First-principles data

Q: What does r2SCAN give for cubic spinel CuIn5S8?
A: The incompressibility is 76 GPa.

Task: estimate the r2SCAN result for Tl3VO4 (P63).
Answer: calculated Eg^dir 3.20 eV

Task: estimate the r2SCAN+rVV10 result for Pt2SiS6 (No. 58) (remark: without scattering by electrons; metallic, and in good metals electrons carry most of the heat; the lattice part leaves out scattering by electrons, so may be too high).
Answer: r2SCAN phonon thermal conductivity in the a direction at room temperature from Boltzmann transport theory 3.33 W m⁻¹ K⁻¹, κ_lat,b (300 K, BTE, r2SCAN) 3.31 W m⁻¹ K⁻¹, c-axis lattice thermal conductivity at room temperature from the Boltzmann transport equation with r2SCAN 5.53 W m⁻¹ K⁻¹, directionally averaged lattice thermal conductivity κl at room temperature for a monoisotopic composition (Peierls–Boltzmann equation, r2SCAN) 4.07 W m⁻¹ K⁻¹ and lattice contribution to the thermal conductivity at room temperature, maximized over direction (Boltzmann equation, r2SCAN functional) 5.53 W m⁻¹ K⁻¹

Q: What does r2SCAN give for luberoite (Pt5Se4)?
A: The modulus of rigidity is 54 GPa and the Young's modulus E is 144 GPa.

Task: estimate the HSE06 result for Zn4In2As3I5 (No. 25) (carriers: both).
Answer: minimum eigenvalue of the electron effective mass tensor at the HSE06 level 0.11 m_e, HSE06 electron effective mass along the heaviest direction 0.22 m_e, HSE06 electron DOS mass 0.16 m_e, assured electron density-of-states effective mass (HSE06) 0.16 m_e, HSE06 Fermi surface complexity factor for electrons 1 and assured electron complexity factor (HSE06) 1

Experiment gives Ba2NiTeO6 (R-3m) a highest zone-centre phonon of 752 cm⁻¹ (polycrystal, 300 K, Raman).
Task: estimate the HSE06 result for Ba2NiTeO6 (No. 166).
Answer: highest Γ-point phonon frequency without LO–TO splitting (HSE06) 764 cm⁻¹

Experimentally, Sc2Si2O7 (C2/m) has a volume of 11.47 Å³/atom (diffraction).
Q: What does r2SCAN+rVV10 give for Sc2Si2O7 (P43212)?
A: The V/N is 10.6 Å3/atom.

Q: What does r2SCAN give for TlGe2BO6 (No. 88)?
A: The incompressibility is 63 GPa.

Q: What does r2SCAN give for the (1 0 1) face of NbCuGaAl (No. 47)?
A: The work function φ is 4.32 eV.

Task: estimate the r2SCAN+rVV10 result for AlSi4P (No. 156).
Answer: calculated energy gap 0.96 eV

Q: What does r2SCAN give for ZnHf2S4 (No. 164)?
A: The incompressibility is 56 GPa.

Task: estimate the r2SCAN result for BaSrSi (No. 62).
Answer: magnetization M 0.00 μ_B/atom

Task: estimate the r2SCAN result for the (1 1 0) face of PON (No. 9).
Answer: specific surface energy 1.29 J m⁻²

Q: What does r2SCAN give for the (10-11) face of ScTaBe7 (No. 166)?
A: The specific surface energy is 2.55 J m⁻².

Q: What does r2SCAN+U give for WMoO4 (No. 65)?
A: The theoretical density is 8.08 g cm⁻³ and the signed distance to the hull of all other phases (positive above) is -52 meV/atom.

Task: estimate the r2SCAN result for Ti2Nb3W5Si8N22 (P-6m2).
Answer: chroma √(a*² + b*²) 1, lightness L* 61, redness (a*) 1, CIE b* 1, plasma energy (minimum over polarisation directions) 0.00 eV and R(555 nm) 29 %